First-principles data

Zr2TaNb5Se12 (space group P1) by HSE06 hybrid DFT => theoretical energy gap 1.0 eV
SrZn2In (space group F-43m), constrained to the SrMg2In lattice by vdW-DF3-opt2 => theoretical energy gap 0.0 eV
Ca2PdH4 (space group I4/mmm) by HSE06 hybrid DFT => theoretical energy gap 0.7 eV
cubic antiperovskite Mn3AgN by HSE06 hybrid DFT (remark: not the ground state) => theoretical energy gap 0.0 eV
Mg2CdHgSe4 (space group Pm) by DFT (PBEsol) => theoretical energy gap 0.9 eV
Sc2RuPt (space group P4/mmm) by PBEsol+SOC => theoretical energy gap 0.0 eV
Ta2CuAl (space group I4/mmm) by HSE06 hybrid DFT => theoretical energy gap 0.0 eV
wurtzite BeO (space group P63mc), -2% biaxial strain in the (10-10) plane by HSE06 hybrid DFT => theoretical energy gap 9.9 eV [lab value: unstrained BeO (P63mc): band gap 10.6 eV]
Al5AsSb4 (space group R3m), -2.4% biaxial strain in the (0001) plane by DFT (PBEsol) => theoretical energy gap 0.5 eV
ordered AlAs0.6Sb0.4 (space group Imm2) by HISS+SOC => theoretical energy gap 1.6 eV
γ-TaNO, (001) in-plane biaxial strain of -2.4% by HSE06 hybrid DFT => theoretical energy gap 3.4 eV [lab value: unstrained TaNO (C2/m): optical gap 2.15 eV (roughly, at an unstated temperature)]
NbV2CN2 (space group Amm2) by DFT (PBEsol) => theoretical energy gap 0.0 eV
Cs2CaCd2S4 (space group C2/m), under uniaxial strain of -1.2% in the [100] direction by HSE06 hybrid DFT => theoretical energy gap 3.0 eV
ZrPt2Ga (space group P63/mmc) by HSE06 hybrid DFT => theoretical energy gap 0.0 eV
cadmium cyanamide (CdCN2) (space group R-3m), applied [11-20]–[1-100] shear of +2.4% by r²SCAN+D3(BJ) => theoretical energy gap 2.8 eV
CuAl2 (space group Cmcm) by HSE12s => theoretical energy gap 0.0 eV [lab value: CuAl2 (CuAl2 type, I4/mcm): band gap 0 eV (a metal, no gap)]
LaScPt2Zn (space group I-4m2), constrained to the SrScPt2Zn lattice by HISS => theoretical energy gap 0.0 eV
Mo2TiS5Se (space group Cm), constrained to the Hf2TiS5Se lattice by HSE06 hybrid DFT => theoretical energy gap 0.0 eV
Hf2PdSi2 (space group Immm) by rSCAN => theoretical energy gap 0.0 eV
VCrPt4 (space group Pmmm) by v2-sregTM => theoretical energy gap 0.0 eV
Mg2AuCu (space group P4/mmm), constrained to the Mg2AuAg lattice by HISS+SOC => theoretical energy gap 0.0 eV
γ-CuBr (space group F-43m), at 2 GPa by GFN1-xTB (tight binding) => theoretical energy gap 2.2 eV [lab value: CuBr (cubic, F-43m) at ambient pressure: band gap 2.94 eV (300 K, direct)]
MgZn5Te6 (space group P3m1) by TASK => theoretical energy gap 2.6 eV
ZrPt2SSe5 (space group P3m1) by LDA (VWN) => theoretical energy gap 0.0 eV
Rb2LiSb (space group F-43m) by DD-RSH-CAM => theoretical energy gap 1.5 eV
SrInP (space group P3m1) by MS2 => theoretical energy gap 0.7 eV
MgLaPtAu (space group R3m) by DFT (PBEsol) => theoretical energy gap 0.0 eV
dihafnium sulfide (Hf2S) (space group P6_3/mmc) by HSE12 => theoretical energy gap 0.0 eV
Sn2HfSiO6 (space group R3), -1% biaxial strain in the (0001) plane by evGW0@r²SCAN => theoretical energy gap 3.3 eV
BeZn2SeS2 (space group P3m1) by DSH => theoretical energy gap 3.7 eV
VZnSe2 (space group P-4m2), constrained to the VMnSe2 lattice by PBEsol+DMFT => theoretical energy gap 0.0 eV
Al2STe2 (space group Imm2) by DD-RSH-CAM => theoretical energy gap 3.6 eV